Crystal	Symmetry	Case	Functional	Remark	Result	measured
orthorhombic Rh-Pt-Cu compound Rh2PtCu3	Amm2, no. 38	-	DFT-HSE06	-	E_form 0.02 eV per atom	-
rhombohedral rubidium hexafluorobromate(V) (RbBrF6)	R-3m, no. 166	under biaxial strain of +3% in the (10-10) plane	AM05	-	calculated smallest valence-to-conduction band gap at the same k-point 4.211 eV	-
Zn2LaCu	F-43m	-	DFT-HSE06	-	D(E) averaged from about 0.2 eV below to about 0.2 eV above EF 0.308 states/eV per atom; ⟨vF⟩ 5.410 10⁵ m/s	-
Li2BeSiTe4	I-4	-	DFT-PBEsol	-	softest optical mode frequency at q = 0 (negative if unstable) 47.04 cm⁻¹; average ε∞ 7.210; orientationally averaged refractive index in the long-wavelength limit 2.685; signed birefringence (nε − nω) 0.082	-
rhombohedral tellurium trioxide (TeO3)	R-3c, no. 167	under biaxial strain of -3% in the (0001) plane, other dimensions fixed	DFT (LDA)	-	elastic strain energy 14.37 meV per atom; mean biaxial stress (tension positive) -7.434 GPa	-
KGaTe2	I4/mcm	-	DFT-PBEsol	doubtful	average ε∞ 8.218; orientationally averaged refractive index in the long-wavelength limit 2.867	-
orthorhombic La3NbO7 (lanthanum niobium oxide)	Cmcm, no. 63	-	DFT-HSE06	-	atomic volume 14.9 Å3/atom	volume = 15.01 Å³/atom (diffraction)
orthorhombic Sc2In3AlN6 (scandium indium aluminum nitride)	Cmmm, no. 65	at the lattice parameters of Sc2Ga3AlN6	DD-PBE0	-	calculated smallest valence-to-conduction band gap at the same k-point 3.618 eV	-
cubic AuSnSb (gold tin antimonide)	F-43m, no. 216	-	DFT-r2SCAN	-	D(E) averaged from about 0.2 eV below to about 0.2 eV above EF 0.333 states/eV per atom; ⟨vF⟩ 6.211 10⁵ m/s	-
cubic Mg-Ni-Ag compound Mg2NiAg	Fm-3m, no. 225	at the lattice parameters of Mg2PtAg	DFT-HSE06	-	calculated VBM–CBM gap 0.00 eV	-
NaBiSeTe	R3m	-	vdW-DF-C09	doubtful	reciprocal of the direction-averaged inverse hole effective mass 0.707 mₑ	-
orthorhombic Pd2GeSb	Pmc2_1, no. 26	-	vdW-DF-cx	-	D(E) averaged from about 0.2 eV below to about 0.2 eV above EF 0.436 states/eV per atom	-
tetragonal Cu2HgO4 (copper mercury oxide)	I4_1/amd, no. 141	-	DFT-PBEsol	-	reciprocal of the direction-averaged inverse hole effective mass 1.432 mₑ; G_VRH 15.78 GPa; E_VRH 43.54 GPa; C11 158.8 GPa; C12 38.81 GPa	-
orthorhombic SiGe3S4Se4	Imm2, no. 44	-	SCAN	doubtful: it includes the strain energy of another functional's geometry	formation energy referenced to the Cmmm phases of SiSSe and GeSSe 1.137 meV per atom	-
trigonal Mg5ZnS2Te4	P3m1, no. 156	under biaxial strain of -1.2% in the (0001) plane	DFT-PBEsol	-	softest optical mode frequency at q = 0 (negative if unstable) 20.93 cm⁻¹	-
CrMo3Ru2	R-3m	+2.4% biaxial strain in the (11-20) plane, other dimensions held	TM	doubtful	D(E) averaged from about 0.2 eV below to about 0.2 eV above EF 0.719 states/eV per atom	-
chalcopyrite GaAlN2	-	under biaxial strain of -1.5% in the (001) plane	DFT-r2SCAN	-	length of lattice vector a 4.368 Å; c-axis lattice parameter 9.014 Å; mass density 4.818 g/cm^3; mean nearest-neighbour distance 1.895 Å; shortest N–neighbor distance in the first coordination shell 1.878 Å; first-shell N bond distance (max.) 1.946 Å	-
rhombohedral HfSn3S5Se3	R3m, no. 160	-	MACE-MPA-0 (machine-learned potential)	-	softest optical mode frequency at q = 0 (negative if unstable) 50.69 cm⁻¹	-
tetragonal Zn2STe	I-42d, no. 122	-	PET-OMAD-S (machine-learned potential)	-	softest optical mode frequency at q = 0 (negative if unstable) 63.64 cm⁻¹	-
orthorhombic Ti-Ta compound TiTa3	Immm, no. 71	at p = 8 GPa	DFT-HSE06	-	softest optical mode frequency at q = 0 (negative if unstable) 50.43 cm⁻¹	-
orthorhombic SnGeO4	Cmmm, no. 65	under biaxial strain of +1.5% in the (001) plane	WC	-	calculated smallest valence-to-conduction band gap at the same k-point 0.853 eV	-
Cd7S4Te2Se	Imm2	-	DFT-r2SCAN	-	atomic volume 28.4 Å3/atom	-
epsilon-cobalt monosilicide	-	uniaxial [110] strain of +2.4%	DFT-r2SCAN	-	elastic strain energy 6.029 meV per atom; σ (uniaxial, tension positive) 7.519 GPa	-
HfZrTiTeS5	P1	-	HSE06+D3(BJ)	-	E_form -1.61 eV per atom	-
La3AlO	Pm-3m	+3.38% shear strain between [110] and [001]	DFT-HSE06	-	D(E) averaged from about 0.2 eV below to about 0.2 eV above EF 0.456 states/eV per atom; elastic strain energy 3.078 meV per atom; shearing stress (τ) 1.249 GPa	-
hexagonal HfNbCSn	P6_3mc, no. 186	-	MS2	-	D(E) averaged from about 0.2 eV below to about 0.2 eV above EF 0.522 states/eV per atom	-
orthorhombic ZrTi2O (zirconium titanium oxide)	Cmmm, no. 65	-	DFT-PBEsol	-	atomic volume 14.4 Å3/atom	-
trigonal Ti-Hg-Cu compound TiHg2Cu3	P-3m1, no. 164	-	r2SCAN+SOC	-	E_form 0.06 eV per atom	-
monoclinic Y2Au2SO3	Pm, no. 6	-	OFR2	-	reciprocal of the direction-averaged inverse hole effective mass 1.499 mₑ	-
La4SeS3Po2	Cm	-	DFT-r2SCAN	-	electron band mass 0.61 mₑ	-
hexagonal Ti3Cu4Ge2 (titanium copper germanide)	P-62m, no. 189	-	optB88-vdW	-	atomic volume 14.4 Å3/atom	-
SrLaAgIn	F-43m	-	WC	-	E_form -0.36 eV per atom	-